First-principles data

r2SCAN meta-GGA predicts that Mg2ZrNi [Cmcm, #63] has a cell volume per atom of 19.5 Å³/atom. r2SCAN meta-GGA gives Ba2LuScH2O4 [P3_121, #152] a cell volume per atom of 14.9 Å³/atom. r2SCAN meta-GGA gives Li4MgO3 [R-3m, #166] a cell volume per atom of 8.2 Å³/atom. r2SCAN meta-GGA gives Al4Si3P8 [P3m1, #156] a cell volume per atom of 19.9 Å³/atom. r2SCAN meta-GGA gives RbTl3Ca8CoTa10NbO39 [P1] a cell volume per atom of 14.2 Å³/atom. optB86b-vdW predicts that Cs2Li4O3 [I4/mmm] has a cell volume per atom of 14.5 Å³/atom. r2SCAN meta-GGA gives Ca2MgIr2 [Immm] a cell volume per atom of 21.4 Å³/atom. r²SCAN+rVV10 predicts that In2SbSeS [P-3m1, #164] has a cell volume per atom of 29.6 Å³/atom. r²SCAN+rVV10 gives GaAl4Sb5 [Cmc21] a cell volume per atom of 29.0 Å³/atom. HSEsol gives Ba24CuSb7(BO3)8 [P-3m1, #164] a cell volume per atom of 23.9 Å³/atom. r2SCAN meta-GGA gives Ni8Cu3Ga4Ge2Si2 [Amm2, #38] a cell volume per atom of 12.8 Å³/atom. r²SCAN+rVV10 predicts that Cs6GaSb3 [P21/m] has a cell volume per atom of 43.3 Å³/atom. When it is measured, the volume is 44.01 Å³/atom (diffraction). r2SCAN meta-GGA predicts that MgPt5Si [P4/mmm] has a cell volume per atom of 15.4 Å³/atom. r2SCAN meta-GGA gives TiGeSi [Cmcm] a cell volume per atom of 15.1 Å³/atom. r²SCAN+rVV10 gives LiAl3P2Te2 [P-4m2, #115] a cell volume per atom of 24.4 Å³/atom. r2SCAN meta-GGA predicts that Na2CdSiSe4 [Pc, #7] has a cell volume per atom of 28.3 Å³/atom. r²SCAN+rVV10 predicts that lanthanum orthoborate [R-3c, #167] has a cell volume per atom of 13.9 Å³/atom. Experiment gives LaBO3 (Pnma) a volume of 12.39 Å³/atom (296 K, diffraction). r²SCAN+rVV10 predicts that HgSc2F6 [Fd-3m, #227] has a cell volume per atom of 17.7 Å³/atom. r2SCAN meta-GGA gives V5S9 [C2, #5] a cell volume per atom of 17.8 Å³/atom. r²SCAN+rVV10 gives BaCuGeO [P4/nmm, #129] a cell volume per atom of 18.3 Å³/atom. r²SCAN+rVV10 gives OsC2O2I2 [P-1] a cell volume per atom of 23.9 Å³/atom. PBE0 gives Y7AlGeSi7O28 [P1, #1] a cell volume per atom of 12.6 Å³/atom. r2SCAN meta-GGA predicts that Ba5Nb2O9(O2) [C2/c, #15] has a cell volume per atom of 16.2 Å³/atom. HSE06+D3 gives Sn2OI2 [C2/m] a cell volume per atom of 30.3 Å³/atom. B3LYP gives Zn8Be8TiGe15N32 [P-4, #81] a cell volume per atom of 10.5 Å³/atom. r²SCAN+U gives mercuric molybdate [Cmcm, #63] a cell volume per atom of 17.0 Å³/atom. Measurements on HgMoO4 (C2/c) find a volume of 13.58 Å³/atom (diffraction). r2SCAN meta-GGA gives InTa3S6 [P-62m, #189] a cell volume per atom of 22.8 Å³/atom. r²SCAN+rVV10 predicts that Li2VO3(OH) [P2_1, #4] has a cell volume per atom of 10.1 Å³/atom. r2SCAN meta-GGA predicts that CuInTiS3 [Cmcm, #63] has a cell volume per atom of 19.2 Å³/atom. r2SCAN meta-GGA gives Ag4TeO4(SO4) [Cc] a cell volume per atom of 13.7 Å³/atom. r²SCAN+rVV10 gives Li2Ga2Ge2Si8Se2S [P-3m1] a cell volume per atom of 20.8 Å³/atom. r²SCAN+rVV10 predicts that CsInS2 [C2, #5] has a cell volume per atom of 31.1 Å³/atom.